First-principles data

tetragonal zircon bismuth vanadate (I41/amd), under uniaxial strain of +2.25% in the [001] direction | r²SCAN | volume per atom: 14.5 Å³ per atom; vs experiment: unstrained BiVO4 (I41/amd): volume 14.63 Å³/atom (diffraction)
WTiS4 (Cm) | r2SCAN+D3(BJ) | volume per atom: 18.4 Å³ per atom
CrW3C2N2 (P3m1) | r²SCAN | volume per atom: 9.8 Å³ per atom
tantalum diphosphide (TaP2) (P6/mmm) | LDA | volume per atom: 14.1 Å³ per atom
TaNi7 (Fm-3m) | r²SCAN (remark: doubtful) | volume per atom: 11.3 Å³ per atom
sodium cadmium arsenide Na4CdAs2 (R-3m), under biaxial strain of +2.4% in the (0001) plane | SevenNet-0 (machine-learned potential) | volume per atom: 30.3 Å³ per atom
ZrTe2 (R-3m) | r2SCAN+D3(BJ) | volume per atom: 32.0 Å³ per atom
phenanthrene (C14H10), under an applied pressure of 1 GPa | r2SCAN+D3(BJ) | volume per atom: 8.8 Å³ per atom; vs experiment: C14H10 (P21) at ambient pressure: volume 10.09 Å³/atom (diffraction)
In3GaNAs3 (R3m), at 8 GPa | GFN1-xTB (tight binding) | volume per atom: 21.1 Å³ per atom
sodium calcium yttrium sulfide Na3CaYS4 (P-43m) | PBEsol | volume per atom: 26.7 Å³ per atom
SrSnO3 (Imma), +3.6% uniaxial strain along [010] | rigid-ion Morse (force field) | volume per atom: 13.7 Å³ per atom; vs experiment: unstrained SrSnO3 (Pnma): volume 13.13 Å³/atom (diffraction)
barium scandium hafnium oxide Ba3Sc2HfO9 (P-3m1), under biaxial strain of -0.5% in the (0001) plane | PBEsol | volume per atom: 14.2 Å³ per atom
Ti5Al2C2N (R-3m) | PET-OMat-S (machine-learned potential) | volume per atom: 13.0 Å³ per atom
aluminum zirconium titanium oxide Al4ZrTi2O12 (R-3), under uniaxial strain of -1.5% in the [11-20] direction | PBEsol | volume per atom: 9.7 Å³ per atom
MgV2O2F8 (C2/m) | rev-vdW-DF2 | volume per atom: 14.2 Å³ per atom
Ti5Mo4Fe intermetallic (P4/mmm) | PBEsol | volume per atom: 14.7 Å³ per atom
Ca2MgRhO6 (R-3), -3.6% biaxial strain in the (0001) plane | PET-OMat-S (machine-learned potential) (remark: not the ground state) | volume per atom: 11.4 Å³ per atom
cadmium mercury zinc selenide Cd2Hg3ZnSe6 (Cm), under an applied pressure of 4 GPa | HSE06 | volume per atom: 26.5 Å³ per atom
C16H10ZnN4O2 (P-1), under uniaxial strain of +2.4% in the [100] direction | rVV10 (remark: doubtful: the cell isn't fully relaxed) | volume per atom: 9.9 Å³ per atom
HfZr3N4 (C2/m), +0.75% uniaxial strain along [100] | r²SCAN | volume per atom: 12.0 Å³ per atom
zirconium germanide Zr5Ge3 (P63/mcm), under biaxial strain of +1% in the (0001) plane | r²SCAN | volume per atom: 20.2 Å³ per atom
Mg2RhAl3 (R-3m), at 10 GPa | HSE03 | volume per atom: 15.3 Å³ per atom
PdAu5Cu4 (Cmmm) | EAM (force field) | volume per atom: 14.7 Å³ per atom
BaAg2As2 (I4/mmm), +1.6% uniaxial strain along [001] | PBEsol | volume per atom: 22.7 Å³ per atom; vs experiment: unstrained BaAg2As2 (I4/mmm): volume 23.02 Å³/atom (295 K, diffraction)